DFT results

In2PSb [P-4m2] was studied in LDA (remark: without LO-TO splitting), where its highest zone-center phonon frequency equals 286 cm-1.
Co2RuSi6 [P-3m1] was studied in LDA (remark: without LO-TO splitting), where its highest zone-center phonon frequency equals 393 cm-1.
AlGaIn2O6 [Cm] was studied in MACE-MPA-0 (machine-learned potential) (remark: without LO-TO splitting), where its highest zone-center phonon frequency equals 723 cm-1.
Within SevenNet-0 (machine-learned potential), GaIn2P3 [I-4m2] (-1% equibiaxial strain in (001)) (remark: without LO-TO splitting) is found to have a highest zone-center phonon frequency of 329 cm-1.
Within PBEsol, C3Ge5 [P-43m] (remark: without LO-TO splitting) is found to have a highest zone-center phonon frequency of 603 cm-1.
Within PBE, cubic niobium mononitride (remark: without LO-TO splitting) is found to have a highest zone-center phonon frequency of 355 cm-1.
Within PBEsol, MgNSbSi [P3m1] ([0001] axis strained uniaxially by -2%) (remark: without LO-TO splitting) is found to have a highest zone-center phonon frequency of 873 cm-1.
NbS5Ta [Pmn21] was studied in MACE-MPA-0+D3(BJ) (machine-learned potential) (remark: doubtful: it relaxed to a cell whose proportions differ from the given one's by over 8%; without LO-TO splitting), where its highest zone-center phonon frequency equals 517 cm-1.
Within PBE, BaMgO6Ti2 [Pmm2] (remark: without LO-TO splitting) is found to have a highest zone-center phonon frequency of 787 cm-1.
NbCo6Ge4Si2 [P-6m2] was studied in PET-OMat-S (machine-learned potential) (remark: without LO-TO splitting), where its highest zone-center phonon frequency equals 425 cm-1.
AlAs4Ga3 [Pmm2] (+2% equibiaxial strain in (100)) was studied in PBEsol (remark: without LO-TO splitting), where its highest zone-center phonon frequency equals 351 cm-1.
When Ge (P63/mmc) is measured, the highest zone-centre phonon is 299 cm⁻¹ (4-layer polytype, powder, Raman). Within PBE, hexagonal-diamond Ge [P63/mmc] (remark: without LO-TO splitting) is found to have a highest zone-center phonon frequency of 276 cm-1.
In experiments on Ge3N4 (Fd-3m), the highest zone-centre phonon is 856 cm⁻¹ (powder, Raman spectroscopy). Within r²SCAN, beta-germanium(IV) nitride (remark: without LO-TO splitting) is found to have a highest zone-center phonon frequency of 916 cm-1.
PdSi4Ti [Amm2] was studied in SevenNet-l3i5 (machine-learned potential) (remark: without LO-TO splitting), where its highest zone-center phonon frequency equals 374 cm-1.
In experiments on unstrained MoP (P-6m2), the highest zone-centre phonon is 409 cm⁻¹ (single crystal, Raman at room temperature). MoP (molybdenum phosphide) [P63/mmc] (+1% equibiaxial strain in (0001)) was studied in SevenNet-l3i5 (machine-learned potential) (remark: without LO-TO splitting), where its highest zone-center phonon frequency equals 395 cm-1.
In experiments on CuBr (F-43m), the highest zone-centre phonon is 135 cm⁻¹ (77 K, inelastic neutron scattering). gamma-CuBr [F-43m] was studied in PBEsol (remark: without LO-TO splitting), where its highest zone-center phonon frequency equals 144 cm-1.
Within PBE, an atomically thin sheet of BiInSe3 (remark: without LO-TO splitting) is found to have a highest zone-center phonon frequency of 188 cm-1.
Within rev-vdW-DF2, HfSSe [P3m1] ([0001] axis strained uniaxially by -1.5%) (remark: without LO-TO splitting) is found to have a highest zone-center phonon frequency of 301 cm-1.
Within LDA, CMgPbSe [R3m] (remark: without LO-TO splitting) is found to have a highest zone-center phonon frequency of 512 cm-1.
Measurements on HgS (P3221) find a highest zone-centre phonon of 342 cm⁻¹ (Raman and infrared spectroscopy). cinnabar (HgS) [P3221] was studied in PET-OMat-S+D3(BJ) (machine-learned potential) (remark: without LO-TO splitting), where its highest zone-center phonon frequency equals 320 cm-1.
HfZr [P-6m2] (-1.5% biaxial strain in the (0001) plane) was studied in PET-OMat-S (machine-learned potential) (remark: without LO-TO splitting), where its highest zone-center phonon frequency equals 115 cm-1.
InAsO4 (indium(III) arsenate) [P3121] was studied in SevenNet-0+D3(BJ) (machine-learned potential) (remark: without LO-TO splitting), where its highest zone-center phonon frequency equals 843 cm-1.
Within optB86b-vdW, hcp platinum [P63/mmc] (remark: without LO-TO splitting) is found to have a highest zone-center phonon frequency of 179 cm-1.
Re (rhenium) [P63/mmc] was studied in EAM (force field) (remark: without LO-TO splitting), where its highest zone-center phonon frequency equals 247 cm-1.
F6FeNaRb2 [Fm-3m] was studied in PBE (remark: without LO-TO splitting), where its highest zone-center phonon frequency equals 484 cm-1.
Within SevenNet-l3i5+D3(BJ) (machine-learned potential), FH2La [P6/mmm] (remark: without LO-TO splitting) is found to have a highest zone-center phonon frequency of 1507 cm-1.
Within MACE-MPA-0+D3(BJ) (machine-learned potential), AsClMg2 [P3m1] (-2.4% equibiaxial strain in (0001)) (remark: without LO-TO splitting) is found to have a highest zone-center phonon frequency of 325 cm-1.
FeSi-type OsSi [P213] was studied in LDA (remark: without LO-TO splitting), where its highest zone-center phonon frequency equals 481 cm-1.
HfZrTaN3 [P3m1] was studied in SevenNet-l3i5 (machine-learned potential) (remark: without LO-TO splitting), where its highest zone-center phonon frequency equals 501 cm-1.
Within PET-MAD-S 1.6 (machine-learned potential), CdHgSe2 [P3m1] (remark: without LO-TO splitting) is found to have a highest zone-center phonon frequency of 180 cm-1.
Within PET-MAD-S 1.6+D3(BJ) (machine-learned potential), Ga2SeTe [P63mc] (-1.5% equibiaxial strain in (0001)) (remark: without LO-TO splitting) is found to have a highest zone-center phonon frequency of 302 cm-1.
Si2N2O [Cmc21] (at 4 GPa) was studied in PBEsol (remark: without LO-TO splitting), where its highest zone-center phonon frequency equals 1067 cm-1.